Calculated properties

r²SCAN gives SnCe<sub>6</sub>Mg in P4/mmm a net magnetization of 1.07 μ_B/atom. HSE06 predicts that the (101) surface of Mn2Co4Ga2C in I4/mmm (8.4 Å film) (remark: doubtful) has an electron work function of 4.52 eV. HSE06 predicts that neutral Nb on the Ta site in NbTaSr<sub>2</sub>O<sub>6</sub> in P4/mmm (40-atom cell, from the pure elements) (remark: doubtful: it includes the strain energy of another functional's geometry) has a defect formation enthalpy ΔH<sub>f</sub> of 0.20 eV. r²SCAN predicts that a RuNb<sub>2</sub>Ta<sub>2</sub>(101) slab in I4/mmm (9.4 Å film) has an average nearest-neighbor distance of 2.683 angstrom, a separation of the film's two opposite outermost atomic planes of 8.382 angstrom and a min. internuclear distance of 2.498 angstrom. r²SCAN predicts that Mg<sub>3</sub>CaGe<sub>8</sub>O<sub>20</sub> in Pm has an E<sub>form</sub> of -2.17 eV per atom. r²SCAN predicts that the (100) surface of IrAlO4 in Cmmm (9.3 Å film) has a calculated band gap of 0.00 eV. Experimentally, TiPbO3 (P4mm) has a volume of 12.62 Å³/atom (298 K, diffraction). HSE06 gives TiPbO<sub>3</sub> in C2/m an average volume per atom of 14.3 Å³/atom. HSE06 predicts that a neutral missing Ti atom in Ta<sub>3</sub>Ti in P4/mmm (32-atom cell, Ti-rich) (remark: doubtful: it includes the strain energy of another functional's geometry) has a defect formation enthalpy ΔH<sub>f</sub> of 1.86 eV. r²SCAN predicts that the (100) surface of K2TiF5 in Immm (9.9 Å film) has an ionisation energy of 1.93 eV. HSE06 gives a Nb<sub>2</sub>Ti<sub>2</sub>C<sub>3</sub>(001) slab in C2/m (15.8 Å film) (remark: doubtful: it includes the strain energy of another functional's geometry) a γ<sub>surf</sub> of 2.67 J/m². MACE-MPA-0 (machine-learned potential) predicts that Au<sub>2</sub>Sr<sub>3</sub>BaO in Immm has an E<sub>form</sub> of -1.14 eV per atom. HSE06 gives a neutral Te vacancy (site 1 of 7) in CdZn7SeTe7 in Pm (32-atom cell) a calculated widest DOS gap near the Fermi level E<sub>F</sub> of 1.201 eV and a calculated occupied-unoccupied gap of 1.201 eV.